First-principles data

In2Al2PAs3 [R3m], biaxially strained by -1.6% in the (11-20) plane
functional: DFT-PBEsol
volume per atom: 19.5 A^3/atom

SnGe6Si [P3m1], -1.5% uniaxial strain along [0001]
functional: DFT-PBEsol
volume per atom: 23.6 A^3/atom

Ge2SeTe [R-3m]
functional: MACE-MPA-0 (machine-learned potential)
volume per atom: 24.7 A^3/atom

altaite (lead(II) telluride)
functional: MACE-MPA-0 (machine-learned potential)
volume per atom: 35.4 A^3/atom
lab value: volume = 33.36 Å³/atom (120 K, diffraction)

Cd3Fe3VO8 [C2/m]
functional: PBE+U
volume per atom: 12.6 A^3/atom

In5AlN6 [P3m1]
functional: DFT-PBE
volume per atom: 15.2 A^3/atom

MgZn2O3 [P3m1], at 2 GPa
functional: rigid-ion Morse (force field)
volume per atom: 11.6 A^3/atom

NbVN2 [P-6], biaxially strained by +3% in the (0001) plane
functional: PET-OMat-S (machine-learned potential)
volume per atom: 10.4 A^3/atom

Mn2NiAuSb2 [R3m], external pressure of 6 GPa
functional: DFT-PBEsol
volume per atom: 17.9 A^3/atom

Sr3Ti2SnO9 [P4/mmm], uniaxially strained by +2.4% along [100]
functional: rigid-ion Morse (force field)
volume per atom: 12.7 A^3/atom

ScZnAlO4 [R3m], biaxially strained by +1.5% in the (0001) plane
functional: DFT (LDA)
volume per atom: 10.7 A^3/atom

Ga2NAs [R3m]
functional: PBE+D3(BJ)
volume per atom: 17.0 A^3/atom

Pb2HgS3 [P-3m1]
functional: DFT (LDA)
volume per atom: 23.4 A^3/atom

PbSnO2 [P4mm]
functional: optB88-vdW
volume per atom: 20.6 A^3/atom

Ba2SrZr3O9 [P-3m1]
functional: SevenNet-l3i5 (machine-learned potential)
volume per atom: 15.2 A^3/atom

ScYO3 [R32]
functional: MACE-MPA-0 (machine-learned potential)
volume per atom: 13.4 A^3/atom

GeO2 (germanium oxide) [Cc]
functional: DFT-PBE
volume per atom: 16.9 A^3/atom
lab value: GeO2 (P42/mnm): volume = 9.21 Å³/atom (diffraction)

KLaSn2O6 [P4/mmm]
functional: SevenNet-l3i5 (machine-learned potential)
volume per atom: 13.8 A^3/atom

half-Heusler ScPdSb [F-43m]
functional: rev-vdW-DF2
volume per atom: 21.2 A^3/atom

AgCuS2 [P21/c], biaxially strained by -1.2% in the (001) plane
functional: DFT-PBE
volume per atom: 19.6 A^3/atom

rock-salt HfN [Fm-3m], -3% biaxial strain in the (001) plane
functional: MACE-MPA-0 (machine-learned potential)
volume per atom: 11.2 A^3/atom
lab value: unstrained HfN (Fm-3m): volume = 11.53 Å³/atom (diffraction)

γ-trisilicon tetranitride, external pressure of 6 GPa
functional: DFT-PBEsol
volume per atom: 8.1 A^3/atom
lab value: Si3N4 (P63/m) at ambient pressure: volume = 10.42 Å³/atom (diffraction)

Ga3AlIn2N6 [P31m], -1.5% uniaxial strain along [1-100]
functional: GFN1-xTB (tight binding)
volume per atom: 14.0 A^3/atom

TaVCo6 [P-6m2], external pressure of 8 GPa
functional: DFT-r2SCAN
volume per atom: 10.8 A^3/atom

olivine-type lithium manganese arsenate, uniaxially strained by -0.5% along [001]
functional: DFT-PBE
remark: not the ground state
volume per atom: 11.9 A^3/atom

TaNb2N3 [Cmmm]
functional: MACE-MPA-0 (machine-learned potential)
volume per atom: 11.1 A^3/atom

CaIn2Si2 [P4mm]
functional: PBE+D4
volume per atom: 27.2 A^3/atom

GeSiO4 [C2], at 12 GPa
functional: DFT-PBE
volume per atom: 12.2 A^3/atom

Ni4MgGe [P-6m2]
functional: DFT-r2SCAN
volume per atom: 11.8 A^3/atom

CsCaH3 (caesium calcium hydride) [Pm-3m]
functional: r2SCAN+D4
volume per atom: 19.3 A^3/atom

W4S5Se3 [Pm]
functional: optB88-vdW
volume per atom: 19.6 A^3/atom

La2YCr3O9 [P63cm]
functional: PBE+U
volume per atom: 13.9 A^3/atom